With r2SCAN, we obtain for copper dissolved at low concentration in Cr2GaC (space group P63/mmc, no. 194) (remark: it replaces Ga) a solution energy E_sol at solute saturation of 0.56 eV and a ΔV of -0.1 Å³ per solute atom.
With r²SCAN with HSE06 band edges, we obtain for the Zn(i) defect in NaZnP (space group P4/nmm, no. 129) (under the most favorable growth conditions for the defect) (remark: further charges may be stable) an E_f(q = +2, EF = E_VBM) of 1.49 eV, an E_f(q = +1, EF = E_VBM) of 2.11 eV, an E_f(q = 0, EF = E_VBM) of 3.03 eV, an E_f(q = -1, EF = E_VBM) of 4.81 eV and an E_f(q = -2, EF = E_VBM) of 6.46 eV.
With RPA+ on r²SCAN's orbitals, we obtain for oxygen diffusing interstitially in bulk 2H-MoS2 (net charge 0) (remark: this method missed its lab check) an E_mig (within the (0 0 1) plane) of 1.72 eV.
With HSE06, we obtain for the F(i) defect in alpha-CaF2 (remark: the host may rearrange around F_i(+1)) a donor level (+1/0) above Ev of 0.77 eV and a donor ionization energy (+1/0) of 8.68 eV.
Calculations on NiSi3P3 (001) (space group P21, no. 4) (outermost layer Si, subsurface SiP) with r2SCAN yield a direction-averaged surface stress (tensile positive) of 1.6 N/m.
Calculations on the Al(Sn) defect in BiSnSbO6 (space group P312, no. 149) with r²SCAN with HSE06 band edges (remark: further charges may be stable) yield an acceptor ionization energy (0/-1) of 0.26 eV and an acceptor level (0/-1) below Ec of 3.19 eV.
With r2SCAN, we obtain for cubic Laves phase TmAl2 (110) (outermost layer half a layer of Al, subsurface TmAl) an out-of-plane displacement of outer aluminum atoms (positive away from the slab centre) of -0.17 Å.
Calculations on Be vacancy in BeZnGe2As4 (space group I-4) with r²SCAN with HSE06 band edges yield an acceptor ionization energy (0/-1) of 0.03 eV, an acceptor level (0/-1) below Ec of 1.28 eV, a double acceptor level (-1/-2) above Ev of 0.10 eV and a double acceptor level (-1/-2) below Ec of 1.20 eV.
Calculations on BaLa2ZnO5 (112) (space group I4/mcm, no. 140) (outermost layer half a layer of Zn2O2, subsurface O, from the bulk band edges) with HSE06 yield a valence band maximum below the vacuum level of 5.5 eV.
Calculations on the Mg(In) defect in corundum-type In2S3 with r²SCAN with HSE06 band edges yield a N_unpaired (q = 0) of 1 and a N_unpaired (q = -1) of 0.00.
With r2SCAN, we obtain for the (100) surface of C15 HfZn2 (space group Fd-3m) (ending in half a plane of Hf over 2 Zn) a local magnetic moment of the topmost Hf atoms of 0.51 Bohr magnetons.
Calculations on Ru3Sn7 (space group Im-3m, no. 229) with r2SCAN yield a volume of 21 Å3/atom. Experiment gives it a volume of 20.46 Å³/atom (293 K, diffraction).